r²SCAN gives the (010) facet of ordered SnS0.5Te0.5 (Pmc2_1) (film thickness 9.2 Å) (remark: doubtful: the cells may differ in a second way, such as a distortion that only some of them made, so their differences needn't come from the stated change) a calculated direct gap Eg,dir of 1.038 eV.
PBEsol predicts that PtAu2Sn3 (R-3c) has a density of states within about 0.4 eV of the Fermi energy of 0.381 states/eV per atom.
LDA gives Si replacing Ga (8-fold site) in MgCo4Ga3 (R-3m) (1/12 substitution) a density of states within about 0.4 eV of the Fermi energy of 0.520 states/eV per atom.
r²SCAN gives As replacing Si in WMn2Si (P4/mmm) (1/8 substitution) a unit-cell edge length a of 4.040 Å, a lattice parameter c of 2.941 Å, an average distance from the dopant site to its 8 nearest neighbors of 2.505 Å and a relative change in volume per atom of 0.462 %.
PBEsol gives Ge replacing Si (site 1 of 2) in CaLaAg4Si4 (P4/mmm) (1/16 substitution) a density of states within about 0.4 eV of the Fermi energy of 0.277 states/eV per atom.
MACE-MPA-0 (machine-learned potential) gives BaSr2S3 (C2/c) an E_form of -2.11 eV/atom.
r²SCAN predicts that a neutral Se vacancy (next to 1 Ta and 2 Zr) in a sheet of HfZrTa2Se8 (36-atom cell) has a separation of the outermost nuclei along the surface normal of 3.545 Å, an average outward displacement of the defect's nearest neighbors of 0.414 Å and a largest atomic shift in the host crystal of 0.582 Å.
HSE06 predicts that the (11-20) facet of Zr2TiVN4 (R3m) (film thickness 7.7 Å) (remark: doubtful: it includes the strain energy of another functional's geometry) has a γ_surf of 2.38 J/m^2.
r²SCAN gives Mo substituting for Ti in δ′-Ti2N (I41/amd) (1 in 20) a substitution energy of 1.50 eV.
r2SCAN+rVV10 predicts that Ga2GeO5 (Pnnm) has an E_form of -2.02 eV/atom.
r2SCAN+rVV10 predicts that a neutral Sn-on-Sr antisite in Sr2Ni4SnSb3 (P-4m2) (30-atom cell, from the pure elements) has a ΔEf of 2.92 eV.
PBEsol predicts that the (11-20) surface of RuRh2Co (R-3m) (7.9 Å film) has a density of states within about 0.2 eV of the Fermi energy of 1.409 states/eV per atom, a spin polarization near EF of -13.01 % and a maximum site-projected spin moment of 1.884 Bohr magnetons.
PBEsol predicts that CuAlSeS (Cc) has an E_form of -0.72 eV/atom.
r²SCAN predicts that Pb4Sn3S6Se (Cm) has a unit-cell edge length a of 14.04 Å, a cell parameter along the b axis of 4.192 Å and a lattice parameter c of 12.80 Å.
optB88-vdW predicts that RbTlAu2I4 (I222) has a CBM effective mass of 0.76 m₀.
HSE06 gives Cu3Au-type PdCu3 (remark: doubtful: it includes the strain energy of another functional's geometry) an E_form of -0.16 eV/atom.
PET-OMAD-S (machine-learned potential) predicts that Be2Hf (P6/mmm) has a volume per atom of 12.9 Å³/atom.
LDA predicts that the (100) facet of In4AlAs2Sb3 (Imm2) (film thickness 4.4 Å) has a calculated energy band gap of 0.99 eV.
HSE06 predicts that the (10-10) facet of Pt2PdSn6 (P-3m1) (film thickness 15.7 Å) has an electron work function of 4.44 eV.
r2SCAN+rVV10 predicts that KCr3O8 (P-1) has a maximum site-projected spin moment of 2.371 Bohr magnetons.
r²SCAN predicts that a neutral P vacancy (6-fold site) in FeCo6P4 (P-6m2) (periodic cell with 33 atoms) (remark: not the ground state) has a density of states within about 0.4 eV of the Fermi energy of 0.572 states/eV per atom, a spin polarization near EF of -36.96 %, a net magnetic moment of the simulation cell (spin only) of 15.42 Bohr magnetons and a maximum site-projected spin moment of 3.079 Bohr magnetons.
B3LYP gives Se replacing O (4-fold site) in tetragonal SrTiO3 (I4/mcm) (1/24 substitution) a calculated widest band gap in the vicinity of the Fermi level of 3.215 eV and a calculated E_LUMO − E_HOMO of 3.215 eV. Experiment gives undoped SrTiO3 (perovskite, I4/mcm) a band gap of 3.26 eV (single crystal, 3 K, optical absorption).
r²SCAN predicts that Fe7Co2 (P-3m1) has a bulk modulus K of 196 GPa.
PBEsol predicts that the (110) facet of Ga2SiS (I-42d) (film thickness 5.9 Å) has an ionization energy of 5.02 eV.
N12 predicts that the (11-20) facet of Ti4AlSiC2 (P-6m2) (film thickness 7.6 Å) has a density of states within about 0.2 eV of the Fermi energy of 0.608 states/eV per atom.
PET-OMAD-S (machine-learned potential) gives Te replacing Bi in IrAgBi2O8 (P2/m) (1/4 substitution) (remark: doubtful: this method may have relaxed the cell to another structure than the given one) a substitution energy of 0.44 eV.
r2SCAN+D3(BJ)-ATM predicts that a neutral Sc vacancy (13-fold site) in Mg3Sc4Rh (P4/mmm) (periodic cell with 32 atoms) (remark: doubtful) has a net magnetic moment of the simulation cell (spin only) of 2.817 Bohr magnetons.
PET-OMat-S (machine-learned potential) gives BaFe2H6 (P6/mmm) a Voigt–Reuss–Hill shear modulus of 26.20 GPa, a Young's modulus (Voigt–Reuss–Hill average) of 66.55 GPa, a C11 of 96.28 GPa, a C12 of 32.72 GPa, a C13 of 26.21 GPa and a C33 of 75.65 GPa.
PBEsol predicts that a neutral Fe vacancy in GdFeSi (P4/nmm) (periodic cell with 24 atoms) has an average outward displacement of the defect's nearest neighbors of -0.096 Å and a largest atomic shift in the host crystal of 0.120 Å.
PBEsol gives BaAu2Ga2 (I4/mmm) (remark: without LO-TO splitting) an ω_max(Γ) of 166 1/cm.
r²SCAN predicts that the (11-20) facet of Pt2NiCu5 (R3m) (film thickness 3.9 Å) has an average nearest-neighbor distance ⟨dNN⟩ of 2.447 Å, a film thickness measured between the outermost atomic centers of 2.611 Å and a minimum atomic pair distance r_min of 2.259 Å.
HSE06 predicts that the (101) facet of SrCuAsF (P4/nmm) (film thickness 11.0 Å) has a density of states within about 0.2 eV of the Fermi energy of 0.250 states/eV per atom.